Calculated properties

theta-Al₂O₃, +2% biaxial strain in the (001) plane by HSE06@PBE → computed energy gap 6.0 eV; vs observed: unstrained Al2O3 (θ, C2/m): band gap 7.4 eV
orthorhombic SnGe₂SiO₈ in Imm2, no. 44 by r²SCAN → computed energy gap 2.6 eV
monoclinic In₄Al₂P₃Sb₃ in Cm, no. 8, +3.6% uniaxial strain along [100] by r²SCAN (remark: doubtful: the gap is so narrow that the bands may be crossed or inverted) → computed energy gap 0.1 eV
trigonal TiMoCN in P3m1, no. 156, -0.5% uniaxial strain along [1-100] by PBE → computed energy gap 0.0 eV
tetragonal ZrSe₂ in P4₂/nmc, no. 137 by GW (G0W0 from PBE) → computed energy gap 1.0 eV; vs observed: ZrSe2 (P-3m1): band gap 1.18 eV
cubic SiGe₇ in P-43m, no. 215 by HSE06 → computed energy gap 0.8 eV
rhombohedral Ru₂Cu₃ in R-3m, no. 166, -0.5% biaxial strain in the (0001) plane by PBEsol → computed energy gap 0.0 eV
hexagonal InAlO₃ in P6₃/mmc, no. 194, +1% biaxial strain in the (0001) plane, other dimensions held by GW (G0W0 from PBE) → computed energy gap 3.9 eV